First-principles data

| formula | symmetry | case | method | V/N [Å3/atom] | observed |
|---|---|---|---|---|---|
| rock salt SnTe | - | at 3 GPa | SevenNet-l3i5 (machine-learned potential) | 31 | SnTe (Fm-3m) at ambient pressure: volume = 31.45 Å³/atom (diffraction) |
| TlGaAlSb3 | No. 44 | - | DFT (PBEsol) | 31 | - |